First-principles data

## TaSiC2 (R3m)
PET-OMat-S (machine-learned potential) results
lowest optical phonon at the zone centre (negative if imaginary): 141.7 cm⁻¹

## Sn5C3Ge2 (R3m), external pressure of 2.5 GPa
RPBE results
density of states within about 0.2 eV of the Fermi level: 0.252 states/eV per atom

## AgAlTe2 (I-42d), +0.8% biaxial strain in the (001) plane
DFT-PBE results
lowest optical phonon at the zone centre (negative if imaginary): 31.19 cm⁻¹

## La2PbHfO6 (R-3)
PBE+U results
elastic Debye temperature: 312.9 K

## AlB2-type HfB2 (P6/mmm), +3% uniaxial strain along [0001]
DFT-PBE results
volume: 10.2 Å³ per atom
measured: unstrained HfB2 (P6/mmm): volume = 9.90 Å³/atom (diffraction)

## Ir3NiSi4 (R3)
DFT-PBE results
density of states within about 0.2 eV of the Fermi level: 0.300 states/eV per atom

## manganese metagermanate ilmenite, -2.4% [0001] uniaxial strain
DFT-PBEsol results
net magnetic moment: 0.00 μB per atom

## TaRuCN (R3m)
DFT-PBE results
volume: 10.9 Å³ per atom

## Co (Im-3m)
DFT-PBEsol results
density of states within about 0.2 eV of the Fermi level: 1.493 states/eV per atom
mean Fermi velocity: 3.154 10⁵ m/s
spin polarisation near the Fermi level: -80.85 %
largest spin moment on one atom: 1.708 μB
measured: Co (Im-3m): ordered moment = 1.7 μB (film, for Co)

## EuPdTl (Pnma)
PBE+U results
formation energy: -0.55 eV per atom

## Hf5C2N3 (R-3m), ε_biax = +1.2% in the (0001) plane
DFT-PBE results
calculated band gap: 0.00 eV

## SnGe3 (R3m), +2% [0001] uniaxial strain, lateral dimensions fixed
GFN1-xTB (tight binding) results
energy relative to the unstrained cell: 3.697 meV/atom
uniaxial stress, positive in tension: 2.125 GPa

## TaWS3Se, two-dimensional (2D) nanosheet, εyy = +2%, other strain components zero, y in-plane and ⊥ shortest lattice vector
DFT-PBEsol results
density of states within about 0.2 eV of the Fermi level: 0.468 states/eV per atom
energy relative to the unstrained cell: 4.372 meV/atom
uniaxial stress, positive in tension: 2.413 N/m

## MoTeO6 (Pmn2_1), ε_biax = +2% in the (010) plane
DFT-PBE results
calculated band gap: 0.00 eV

## α-quartz-type carbon dioxide
DFT-PBEsol results
volume: 7.2 Å³ per atom
measured: CO2 (Pa-3): volume = 14.82 Å³/atom (150 K, diffraction)

## Sn2ZrTiO6 (Pmm2), -1.5% [010] uniaxial strain
DFT-PBEsol results
remark: doubtful
hole mass (harmonic mean over directions): 0.449 m_e

## InGaAlAs3 (P3m1)
MACE-MPA-0 (machine-learned potential) results
bulk modulus: 59 GPa

## MnPtAl4 (I422), at the lattice parameters of MnCuAl4
DFT-PBE results
remark: doubtful
spin polarisation near the Fermi level: 13.36 %

## LaCoInGa (Cmmm)
DFT-PBEsol results
density of states within about 0.2 eV of the Fermi level: 0.922 states/eV per atom

## Ti3Sb (Pm-3n), -1% [110] uniaxial strain
PET-OMAD-S (machine-learned potential) results
volume: 17.0 Å³ per atom
measured: unstrained Ti3Sb (Pm-3n): volume = 17.76 Å³/atom (diffraction)

## B2 VRu
DFT (r2SCAN) results
density of states within about 0.2 eV of the Fermi level: 1.504 states/eV per atom
mean Fermi velocity: 3.210 10⁵ m/s

## NbMnIrNi (Pmm2), -1% uniaxial strain along [100]
DFT-PBEsol results
density of states within about 0.4 eV of the Fermi level: 0.958 states/eV per atom
largest spin moment on one atom: 2.570 μB
energy relative to the unstrained cell: 1.322 meV/atom
uniaxial stress, positive in tension: -2.800 GPa

## Zr5AuSn3 (P6_3/mcm)
SevenNet-l3i5 (machine-learned potential) results
elastic constant C44: 34.73 GPa
Poisson's ratio (Hill average): 0.321
longitudinal speed of sound in a polycrystal: 4.373 km/s
transverse speed of sound in a polycrystal: 2.247 km/s
elastic Debye temperature: 266.7 K

## ScN (Fm-3m), on the lattice of NbN
PET-MAD-S 1.6 (machine-learned potential) results
remark: without LO-TO splitting
highest zone-center phonon frequency: 401 cm⁻¹
measured: ScN (Fm-3m): highest zone-centre phonon = 340.7 cm⁻¹ (film, spectroscopic ellipsometry)